Simulation summary

wurtzite GaSb by DFT-PBEsol (remark: doubtful: the gap is so narrow that the bands may be crossed or inverted) → calculated E_gap 0.0 eV; vs experimental value: GaSb (P63mc): band gap 0.84 eV (nanostructure, monochromated valence EELS onset)
rock-salt NbC (Fm-3m) by hybrid DFT (HSE06) → calculated E_gap 0.0 eV; vs experimental value: band gap 0 eV (NaCl type, a metal, no gap)
SrO₂ (C2/c) by DFT-PBEsol → calculated E_gap 2.9 eV
MgCdS₂ (I4̄2d) by DFT (r2SCAN) → calculated E_gap 2.7 eV
Ba2Ca2SeSTe2 (Pm), 1 + 1 superlattice by GLLB-SC → calculated E_gap 3.1 eV
CaIrPtSiGe (P2₁/m), SL with (m, n) = (2, 2) by HSE12s → calculated E_gap 0.0 eV
Pt₃Cu₂ (R3̄m) by hybrid DFT (HSE06) → calculated E_gap 0.0 eV
Hf₂NiCu₃Al₂ (P3m1) by DFT-PBEsol → calculated E_gap 0.0 eV
RbCN (R3m) by TPSS → calculated E_gap 5.4 eV
K₂AlRhSeS₃ (Cm), SL with (m, n) = (2, 2) by DFT (r2SCAN) → calculated E_gap 1.7 eV
HfZrGe₂ (P2₁/m), SL with (m, n) = (4, 4) by hybrid DFT (HSE06) → calculated E_gap 0.0 eV
Ag4Si2TeSSe4 (Cm), 1 + 1 superlattice by WC → calculated E_gap 0.6 eV
In₃GaTeSeS₂ (Pm), SL with (m, n) = (1, 1) by MS0 → calculated E_gap 1.0 eV
RbTlF2 (Pmmn), 2 + 2 superlattice by OFR2 → calculated E_gap 3.5 eV
SnGeS₂ (Pmc2₁), SL with (m, n) = (3, 3) by revM06 → calculated E_gap 3.0 eV
delafossite CuScO₂ (R3̄m) by hybrid DFT (HSE06) → calculated E_gap 3.6 eV; vs experimental value: optical gap 3.88 eV (3-layer polytype, powder, UV-vis absorption spectra)
Li₂SiS₃ (Cc) by hybrid DFT (HSE06) → calculated E_gap 4.3 eV
TiCo2P2 (P-3m1) by AM05 → calculated E_gap 0.0 eV
SnSb (Pmma), SL with (m, n) = (1, 1) by hybrid DFT (HSE06) → calculated E_gap 0.0 eV; vs experimental value: SnSb (alloy, R-3m): band gap 0 eV (metallic, no gap)
TiGeO₄ (P2₁), SL with (m, n) = (2, 2) by DD-r2SCANH → calculated E_gap 7.6 eV
ZrTiNb₄Cd₂ (Pmmm), SL with (m, n) = (2, 2) by HISS → calculated E_gap 0.0 eV
HgCN₂ (R3̄m) by DD-PBE0+SOC → calculated E_gap 1.8 eV
LuHBr2 (P63/mmc) by MS0 → calculated E_gap 4.1 eV
Cu₅Au₅Sn₂ (P2), SL with (m, n) = (1, 1) by hybrid DFT (HSE06) → calculated E_gap 0.0 eV
Co₄Ni₄N (I4/mmm), SL with (m, n) = (1, 1) by hybrid DFT (HSE06) → calculated E_gap 0.0 eV
HgSbAs (R3m) by OFR2 → calculated E_gap 0.0 eV
HfZrTiAlN (Pmma), SL with (m, n) = (2, 2) by HISS → calculated E_gap 0.0 eV
Na2SrCaSb2 (P-4m2), 1 + 1 superlattice by GW (G0W0 from r2SCAN) → calculated E_gap 2.6 eV
Ir₂TeSeF₂ (P3m1), SL with (m, n) = (2, 2) by HSE06+D3 → calculated E_gap 1.7 eV
ZrRu₂Ge₂ (I4/mmm) by hybrid DFT (HSE06) → calculated E_gap 0.0 eV
CoPdPt6Si4 (Pm) by DFT-PBEsol → calculated E_gap 0.0 eV
CoCuNiSi₃ (R3m) by DFT (LDA) → calculated E_gap 0.0 eV